Computed values

Within DFT (PBEsol), Hf$_{3}$SiC (Cmcm) ((001) plane strained biaxially by -2.4%) is found to have a volume per atom of 15.6 Å^3/atom. Within PET-MAD-S 1.6 (machine-learned potential), NaTiS$_{2}$ (P$\bar{3}$m1) (at 10 GPa) is found to have a volume per atom of 16.0 Å^3/atom. When NaTiS2 (R-3m) at ambient pressure is measured, the volume is 17.87 Å³/atom (diffraction). C$_{12}$H$_{8}$N$_{2}$Te$_{4}$ (P$\bar{1}$) was studied in rVV10, where its lowest zone-center optical phonon frequency (negative if imaginary) equals 29.83 cm^-1. Within BEEF-vdW, Ba2ZnAg3Sn4 (P-4m2) (on the lattice of Ba2MgAg3Sn4) is found to have a mean density of states in a window of roughly ±0.2 eV centred on E$_{F}$ of 0.468 states/eV per atom. Ag$_{3}$VTe$_{4}$ (P$\bar{4}$3m) was studied in PET-OMAD-S (machine-learned potential), where its bulk modulus K equals 14 GPa. Within DFT (r2SCAN), PtPdCdIn (Pmmm) is found to have a ρ$_{calc}$ of 12.64 g/cm3, a mean distance to the closest neighbouring atom of 2.828 Å, a lattice constant a of 3.588 Å, a length of lattice vector b of 4.373 Å, a c of 4.426 Å and an avg. NN distance at the Cd site (12 neighbors) of 2.929 Å. Zn$_{5}$Ir$_{6}$Al (Immm) was studied in DFT (PBEsol), where its θ$_{D}$ from the mean sound velocity equals 353.0 K. In$_{4}$GaAlAs$_{6}$ (Cm) ((001) plane strained biaxially by +1.6%) was studied in DFT (r2SCAN), where its volume per atom equals 27.1 Å^3/atom. Ta$_{2}$GaSe$_{2}$ (R$\bar{3}$m) ((0001) plane strained biaxially by -0.75%) was studied in DFT (LDA), where its mean density of states in a window of roughly ±0.2 eV centred on E$_{F}$ equals 0.441 states/eV per atom. CoRu$_{2}$Sb (Fm$\bar{3}$m) ((111) plane strained biaxially by +3%) was studied in rVV10, where its mean density of states in a window of roughly ±0.2 eV centred on E$_{F}$ equals 1.067 states/eV per atom, its mean Fermi velocity ⟨v$_{F}$⟩ equals 2.097 10⁵ m/s, its spin polarization near the Fermi level equals -26.07 %, its largest atomic spin magnetic moment equals 1.836 Bohr magnetons, its magnetocrystalline anisotropy energy (positive for an easy axis) equals -0.067 meV/atom and its MCA energy density (+ easy axis, − easy plane) equals -0.681 MJ/m³. FeNiAl2 (P4/mmm) was studied in SevenNet-0 (machine-learned potential), where its volume per atom equals 11.9 Å^3/atom. Within hybrid DFT (HSE06), K$_{2}$Li$_{2}$HfS$_{4}$ (C2/m) ([010]–[001] shear strain: +1.12%) (remark: doubtful) is found to have an electron effective mass m* of 0.53 mₑ. Within hybrid DFT (HSE06), Na2BeGeP2 (P3m1) is found to have a calculated direct band gap of 2.398 eV. Within PET-OMat-S (machine-learned potential), Mn$_{2}$RuGa$_{3}$ (P4/mmm) (remark: doubtful: it relaxed to a cell whose proportions differ from the given one's by over 8%) is found to have a bulk modulus K of 114 GPa. AuCuBi$_{2}$O$_{2}$S$_{2}$ (P$\bar{4}$m2) was studied in rev-vdW-DF2, where its enthalpy of formation equals -0.70 eV/atom. Within DSH, PbSiO4 (F-43m) (on the lattice of SnSiO4) is found to have a calculated band-gap energy of 7.16 eV.